{"formula": "tetragonal Ca4As2S (100) surface", "sg": "I-42d, #122", "xc": "r2SCAN+rVV10", "electron affinity (semilocal DFT) [eV]": 1.65, "semilocal IP [eV]": 3.64}
{"formula": "monoclinic Nb5Mo5Si6 (31-2) surface", "sg": "Cm, #8", "xc": "DFT (r2SCAN)", "specific surface energy [J/m2]": 2.50}
{"formula": "cubic Ta2NbRu", "sg": "Fm-3m, #225", "xc": "DFT (r2SCAN)", "ΔHf [eV per atom]": -0.29}
{"formula": "BaAu2SiSe4", "sg": "C2221", "xc": "hybrid DFT (HSE06)", "computed bandgap energy [eV]": 1.61}
{"formula": "In5Si", "sg": "Cmmm", "xc": "DFT (r2SCAN)", "ΔHf [eV per atom]": 0.18}
{"formula": "tetragonal CdBeSe2", "sg": "I-42d, #122", "xc": "hybrid DFT (HSE06)", "computed direct band gap [eV]": 2.77, "computed Eg (with SOC) [eV]": 2.65}
{"formula": "rhombohedral Ca3MoO6", "sg": "R-3, #148", "case": "interstitial C atom", "xc": "r2SCAN, against HSE06's band edges", "donor ionization energy [eV]": 0.50, "deepest defect transition level, from the nearer of the VBM and CBM [eV]": 1.29}
{"formula": "Sb3AsS6", "sg": "Pmc21", "xc": "DFT (r2SCAN)", "ρ_calc [g/cm3]": 4.14, "energy relative to competing phases [meV/atom]": 24, "E_coh per atom [eV per atom]": 3.07}
{"formula": "HgSO4", "sg": "Pmn21", "xc": "DFT (r2SCAN)", "ρ_calc [g/cm3]": 6.39, "energy relative to competing phases [meV/atom]": -65, "E_coh per atom [eV per atom]": 3.60, "lab value": "density 6.47 g/cm³ (rhombic, 293 K)"}
{"formula": "MgInAlO4", "sg": "Cmcm", "case": "(201) surface", "xc": "DFT (r2SCAN)", "specific surface energy [J/m2]": 1.48}
{"formula": "tetragonal AgCu2SbSe4", "sg": "I-42m, #121", "xc": "the study of doping limits (r2SCAN+rVV10, against HSE06's band edges)", "VBM-referenced Fermi energy at the hole-doping limit [eV]": -0.69}
{"formula": "aluminium nitride", "xc": "DFT (r2SCAN)", "ρ_calc [g/cm3]": 3.28, "energy relative to competing phases [meV/atom]": -1634, "E_coh per atom [eV per atom]": 5.83, "lab value": "density 3.26 g/cm³ (point group 6mm), cohesive energy 5.76 eV per atom (heats of formation)"}
{"formula": "LiTa3O8", "sg": "P21/c", "case": "Tc on Ta's site", "xc": "the study of a defect (r2SCAN, against HSE06's band edges)", "ΔHf of the defect at EF = E_VBM + Eg/2 in its most favorable growth limit [eV]": 0.65}
{"formula": "cubic ordered GaSb0.125As0.875", "sg": "F-43m, #216", "xc": "DFT (r2SCAN)", "K0 [GPa]": 69}
{"formula": "rutile magnesium difluoride", "sg": "P4_2/mnm, #136", "xc": "hybrid DFT (HSE06)", "computed bandgap energy [eV]": 9.54, "lab value": "band gap 12.4 eV (reflectance)"}
{"formula": "monoclinic Hf5C4O", "sg": "C2/m, #12", "xc": "DFT (r2SCAN)", "ΔHf [eV per atom]": -1.47}
{"formula": "cubic NaBa4B3N6", "sg": "Im-3m, #229", "xc": "DFT (r2SCAN)", "remark": "without LO-TO splitting", "highest Γ-point phonon frequency [1/cm]": 1655}
{"formula": "monoclinic KNa3Al4Te6", "sg": "C2/m, #12", "xc": "r2SCAN+rVV10", "shear modulus μ [GPa]": 15, "Young's modulus E [GPa]": 38}
{"formula": "Ag2HgGeSe4", "sg": "I-42m", "case": "(102) surface", "xc": "DFT (r2SCAN)", "specific surface energy [J/m2]": 0.29}
{"formula": "ZnIn2TeS3", "sg": "P3m1", "xc": "r2SCAN+rVV10", "ρ_calc [g/cm3]": 4.89, "energy relative to competing phases [meV/atom]": 125, "E_coh per atom [eV per atom]": 3.30, "N(EF) [per eV per atom]": 0.16}
{"formula": "AgNi(CN)4", "sg": "Cmcm", "xc": "hybrid DFT (HSE06)", "computed direct band gap [eV]": 2.39, "computed Eg (with SOC) [eV]": 2.39}
{"formula": "monoclinic NaCaAl(PO4)(OH)F2", "sg": "P2_1/m, #11", "xc": "hybrid DFT (HSE06)", "computed bandgap energy [eV]": 7.47}
{"formula": "ZrCo2Si2", "sg": "I4/mmm", "case": "(103) surface, no spin", "xc": "DFT (PBEsol)", "specific surface energy [J/m2]": 2.28}
{"formula": "orthorhombic SrNiF4", "sg": "Cmc2_1, #36", "xc": "DFT (r2SCAN)", "max. atomic moment [μB]": 1.69, "magnetic polarization J [T]": 0.00, "energy advantage of parallel spin alignment over the best alternative arrangement [meV per magnetic atom]": -48}